Simulation summary

Cl$_{6}$Cs$_{2}$Ge, (111) slab, around 11 Å in thickness
functional: DFT-LDA
unit cell dimension a: 6.958 angstrom
mean NN distance: 2.555 angstrom
z$_{max}$ − z$_{min}$ of the atomic positions: 8.446 angstrom

ordered In$_{0.75}$Al$_{0.25}$As (R3m, no. 160), Si-on-As substitution (site 2 of 4), dopant: Si, 6.25%
functional: GGA-PBEsol
unit cell dimension a: 4.220 angstrom
c-axis length: 41.67 angstrom
average nearest-neighbor distance at the 4-coordinate dopant site: 2.520 angstrom
relative change in volume per atom: -0.206 %

BiGa$_{2}$Sb (I$\bar{4}$2d, no. 122)
functional: GGA-PBE
unit cell dimension a: 6.332 angstrom
c-axis length: 12.65 angstrom
D$_{calc}$: 6.155 g/cm^3
mean NN distance: 2.722 angstrom
average bond length from Ga to its 4 closest atoms: 2.742 angstrom

B$_{4}$FeNi$_{3}$ (Amm2, no. 38)
functional: GGA-PBEsol
unit cell dimension a: 5.989 angstrom
lattice parameter b: 2.860 angstrom
c-axis length: 7.273 angstrom
D$_{calc}$: 7.335 g/cm^3
mean NN distance: 1.943 angstrom
minimum interatomic distance: 1.806 angstrom

Al$_{2}$AsGaInP$_{3}$ (Cm, no. 8)
functional: GGA-PBE
unit cell dimension a: 13.30 angstrom
lattice parameter b: 4.013 angstrom
c-axis length: 6.938 angstrom

AlB$_{3}$N$_{2}$P$_{2}$ (Cm, no. 8)
functional: r²SCAN
unit cell dimension a: 11.28 angstrom
lattice parameter b: 3.045 angstrom
c-axis length: 5.299 angstrom
D$_{calc}$: 3.074 g/cm^3
mean NN distance: 1.749 angstrom
lattice parameter β (conventional cell): 117.5 degrees

LaLuO3 (Pnma)
functional: GGA-PBE
unit cell dimension a: 6.008 angstrom
lattice parameter b: 8.399 angstrom
c-axis length: 5.824 angstrom
D$_{calc}$: 8.179 g/cm^3
mean NN distance: 2.240 angstrom
minimum interatomic distance: 2.198 angstrom

KBBF (BBe$_{2}$F$_{2}$KO$_{3}$)
functional: GGA-PBE
unit cell dimension a: 4.459 angstrom
c-axis length: 19.49 angstrom
experimental value: a = 4.427, c = 18.744 Å (diffraction)

ZrGeO4 (F222), under +1.5% of biaxial strain in the (110) plane (on the ordered crystal's own axes)
functional: DFT-LDA
unit cell dimension a: 5.243 angstrom
lattice parameter b: 5.437 angstrom
c-axis length: 10.35 angstrom

elpasolite-type AgCs$_{2}$F$_{6}$K
functional: GGA-PBEsol
unit cell dimension a: 9.166 angstrom
experimental value: a = 9.175 Å (cubic)

ordered Ta$_{0.5}$Nb$_{0.5}$C (Pmm2, no. 25), O-on-C substitution (next to 2 Nb and 4 Ta), 1 in every 16 substituted
functional: GGA-PBEsol
unit cell dimension a: 2.862 angstrom
lattice parameter b: 3.019 angstrom
c-axis length: 5.232 angstrom
average nearest-neighbor distance at the 6-coordinate dopant site: 2.292 angstrom
relative change in volume per atom: -0.346 %

CuPt-ordered InAs$_{0.5}$Sb$_{0.5}$ (R3m, no. 160), Si-on-Sb substitution, 1 in every 7 substituted
functional: GGA-PBEsol
unit cell dimension a: 4.415 angstrom
c-axis length: 21.88 angstrom
average nearest-neighbor distance at the 4-coordinate dopant site: 2.566 angstrom
relative change in volume per atom: -2.006 %

ordered In$_{0.5}$Ga$_{0.5}$N (R3m, no. 160)
functional: GGA-PBE
unit cell dimension a: 3.392 angstrom
c-axis length: 16.73 angstrom

GaInN$_{4}$Sc$_{2}$ (R$\bar{3}$m, no. 166)
functional: GGA-PBEsol
unit cell dimension a: 3.179 angstrom
c-axis length: 30.32 angstrom

TeZn, B-on-Zn substitution, 1 in every 16 substituted
functional: GGA-PBE
unit cell dimension a: 6.133 angstrom
average nearest-neighbor distance at the 4-coordinate dopant site: 2.362 angstrom
relative change in volume per atom: -1.429 %

ordered HgS$_{0.5}$Se$_{0.5}$ (P3m1, no. 156), (0001) biaxial strain, ε$_{∥}$ = -0.75%
functional: GGA-PBE
unit cell dimension a: 4.303 angstrom
c-axis length: 7.139 angstrom

1T-PtSe$_{2}$ (P$\bar{3}$m1, no. 164), Br-on-Se substitution, doped at 1 in 18, biaxially strained by -1.5% in the (0001) plane
functional: PBE+D3(BJ)
unit cell dimension a: 3.715 angstrom
c-axis length: 5.005 angstrom
average nearest-neighbor distance at the 3-coordinate dopant site: 2.653 angstrom
relative change in volume per atom: 1.448 %

HfN (P63/mmc)
functional: GGA-PBEsol
unit cell dimension a: 3.128 angstrom
c-axis length: 5.391 angstrom
D$_{calc}$: 14.00 g/cm^3
mean NN distance: 2.253 angstrom
minimum interatomic distance: 2.253 angstrom
experimental value: HfN (cubic, Fm-3m): density 13.94 g/cm³ (theoretical density)

ordered Zr$_{0.25}$Ti$_{0.75}$O$_{2}$ (Cmmm, no. 65)
functional: GGA-PBEsol
unit cell dimension a: 6.557 angstrom
lattice parameter b: 6.613 angstrom
c-axis length: 6.052 angstrom

Zr2CN (R-3m), S substituting for N, 1 in 7
functional: GGA-PBEsol
unit cell dimension a: 3.295 angstrom
c-axis length: 16.18 angstrom
average nearest-neighbor distance at the 6-coordinate dopant site: 2.474 angstrom
relative change in volume per atom: 3.116 %

Pt$_{2}$S$_{6}$Sn, 2D form
functional: r²SCAN
unit cell dimension a: 3.584 angstrom
lattice parameter b: 18.53 angstrom
z$_{max}$ − z$_{min}$ of the atomic positions: 2.813 angstrom

Al$_{6}$Cu$_{2}$Ru (P$\bar{3}$m1, no. 164)
functional: GGA-PBE
unit cell dimension a: 4.072 angstrom
c-axis length: 10.34 angstrom

HfSSe, Cl substituting for S in a sheet, 1 in 12
functional: GGA-PBE
unit cell dimension a: 3.714 angstrom
z$_{max}$ − z$_{min}$ of the atomic positions: 3.119 angstrom
average nearest-neighbor distance at the 3-coordinate dopant site: 2.730 angstrom
per-atom area change ΔA/A$_{0}$: -0.423 %

Ba$_{3}$HfO$_{9}$Zr$_{2}$ (P4/mmm, no. 123), Sr-on-Ba substitution (site 1 of 2), 1 in every 6 substituted
functional: GGA-PBE
unit cell dimension a: 4.206 angstrom
c-axis length: 12.66 angstrom
average nearest-neighbor distance at the 12-coordinate dopant site: 2.960 angstrom
relative change in volume per atom: -1.003 %

HfO$_{4}$Sn (Cmmm, no. 65), Sb-on-Hf substitution, 1 in every 4 substituted
functional: GGA-PBE
unit cell dimension a: 6.869 angstrom
lattice parameter b: 6.900 angstrom
c-axis length: 3.247 angstrom
average nearest-neighbor distance at the 6-coordinate dopant site: 2.122 angstrom
relative change in volume per atom: 1.120 %

CaCdMo$_{2}$O$_{8}$ (I$\bar{4}$, no. 82), Nb-on-Mo substitution (site 2 of 2), 1 in every 4 substituted
functional: GGA-PBEsol
unit cell dimension a: 5.216 angstrom
c-axis length: 11.06 angstrom
average nearest-neighbor distance at the 4-coordinate dopant site: 1.868 angstrom
relative change in volume per atom: -0.041 %

Al$_{2}$C$_{2}$Nb$_{3}$Ti (P3m1, no. 156), N-on-C substitution (next to 3 Nb and 3 Ti), 1 in every 8 substituted
functional: GGA-PBE
unit cell dimension a: 3.088 angstrom
c-axis length: 13.93 angstrom
average nearest-neighbor distance at the 6-coordinate dopant site: 2.147 angstrom
relative change in volume per atom: -0.457 %

ordered Cd$_{0.5}$Zn$_{0.5}$S (P3m1, no. 156), Al-on-Zn substitution, 1 in every 9 substituted
functional: r²SCAN
unit cell dimension a: 3.981 angstrom
c-axis length: 6.607 angstrom
average nearest-neighbor distance at the 4-coordinate dopant site: 2.313 angstrom
relative change in volume per atom: 1.149 %

ordered Ti$_{0.5}$Zr$_{0.5}$C (P4/mmm, no. 123)
functional: GGA-PBE
unit cell dimension a: 3.218 angstrom
c-axis length: 4.530 angstrom
D$_{calc}$: 5.775 g/cm^3
mean NN distance: 2.265 angstrom
minimum interatomic distance: 2.265 angstrom

ordered SnS$_{1.5}$Se$_{0.5}$ (R$\bar{3}$m, no. 166)
functional: GGA-PBEsol
unit cell dimension a: 7.468 angstrom
c-axis length: 17.86 angstrom
D$_{calc}$: 4.765 g/cm^3
mean NN distance: 2.597 angstrom
average bond length from Se to its 3 closest atoms: 2.696 angstrom

AlCuTa (Amm2, no. 38)
functional: r²SCAN
unit cell dimension a: 8.029 angstrom
lattice parameter b: 5.032 angstrom
c-axis length: 8.523 angstrom

CsCl-type AlSc, Hf-on-Sc substitution, 1 in every 16 substituted
functional: r²SCAN
unit cell dimension a: 3.368 angstrom
average nearest-neighbor distance at the 8-coordinate dopant site: 2.910 angstrom
relative change in volume per atom: -0.334 %